Co in Fm-3m was studied in PET-OMat-S (machine-learned potential), where its average volume per atom equals 11 Å³/atom. In the lab, it shows a volume of 11.13 Å³/atom (diffraction).

Within r²SCAN, the (11-20) surface of MnSb2O6 in P-31m (10.4 Å film) is found to have a net spin moment of 0.6 μ_B/atom.

Within GGA-PBEsol, the (001) surface of UGeO4 in I41/a (8.2 Å film) is found to have a surface energy per unit area of 1.0 J m-2.

The Hf_Ca defect in tetragonal CaPt4Si2 in No. 136 (1/4 substitution) was studied in GGA-PBEsol, where its ΔE_sub equals 0.9 eV.

Within r²SCAN, a (1 0 0) slab of tetragonal Np (neptunium) in No. 129 (d_slab = 4.6 Å) is found to have a work function Φ of 3.5 eV.

Within GGA-PBEsol, the N_S defect (site 1 of 2) in tetragonal Y4CS3 in No. 139 (1/12 substitution) is found to have a N(E) within ~0.4 eV of E_F of 0.262 states/eV per atom.

Within GGA-PBEsol, the Sn_Nb defect (next to 9 Nb and 5 Ta) in monoclinic Ta2Nb5 in No. 12 (1/20 substitution) (remark: doubtful) is found to have a ΔE_sub of -0.5 eV.

the rhombohedral CsLiTlBi(11-20) surface in No. 160 (d_slab = 4.9 Å) was studied in BEEF-vdW, where its conduction band minimum below the vacuum level equals 2.6 eV.

The (101) surface of Y5Sn3 in I4/mcm (8.1 Å film) was studied in LDA, where its N(E) within ~0.2 eV of E_F equals 1.196 states/eV per atom.

Within GGA-PBEsol, a neutral H vacancy in Ba2OsH6 in Fm-3m (36-atom cell, from the pure elements) is found to have a defect formation enthalpy ΔH_f of 1.8 eV.

The (100) surface of AuZn5 in P21/m (7.7 Å film) was studied in HSEsol, where its work function Φ equals 4.4 eV.

the rhombohedral CdAlSbSe(11-20) surface in No. 160 (d_slab = 15.2 Å) was studied in GGA-PBEsol, where its surface energy per unit area equals 0.5 J m-2.

Within GGA-PBEsol, the hexagonal Mn2Co2SiGe(11-20) surface in No. 187 (d_slab = 4.0 Å) is found to have a work function Φ of 4.7 eV.

Within TM, the Bi_Tc defect in monoclinic SrTcO3 in No. 12 (1/6 substitution) is found to have a calculated E_LUMO − E_HOMO of 0.025 eV.

Within HSE, the tetragonal LaInO(1 0 0) surface in No. 129 (d_slab = 8.1 Å) is found to have a calculated E_gap of 0.0 eV.

Hf substituting for Ga (4-fold site) in Ca2Ga2O5 in Ima2 (1 in 8) was studied in SevenNet-0 (machine-learned potential), where its ΔE_sub equals -2.6 eV.

The As_Se defect in monoclinic Pd2SeS3 in No. 4 (1/4 substitution) was studied in r²SCAN (remark: doubtful: it includes the strain energy of another functional's geometry), where its ΔE_sub equals 0.3 eV.

Within r²SCAN, the (001) surface of Ca2SiO4 in C2/c (14.9 Å film) is found to have a surface energy per unit area of 0.8 J m-2.

Hf substituting for Sc (next to 2 Cu and 10 Ga) in Sc3Cu2Ga9 in C2/m (1 in 6) was studied in vdW-DF2 (remark: doubtful: it includes the strain energy of another functional's geometry), where its ΔE_sub equals 1.0 eV.

monoclinic Zr2AlSi2 in No. 15 was studied in HSE, where its N(E) within ~0.2 eV of E_F equals 0.379 states/eV per atom.

The Mn_Co defect in tetragonal Fe4CoAl5 in No. 123 (1/4 substitution) was studied in GGA-PBEsol, where its a equals 2.852 angstrom, its cell length c equals 14.18 angstrom, its mean dopant–neighbour distance over the 8 closest atoms equals 2.516 angstrom and its ΔV_atom/V_atom equals 0.610 %.

The neutral Zn_Al defect in tetragonal Zn3Al in No. 123 (32-site supercell, μ_Al at the Al-rich limit) was studied in SOGGA (remark: doubtful), where its defect formation enthalpy ΔH_f equals -0.1 eV.

Within r²SCAN+SOC, the Hf_Y defect in orthorhombic YPtSi in No. 62 (1/8 substitution) is found to have a N(E) within ~0.4 eV of E_F of 0.354 states/eV per atom.

Within HISS, Ta5NbIn2 in I4/mmm is found to have a calculated E_gap of 0.0 eV.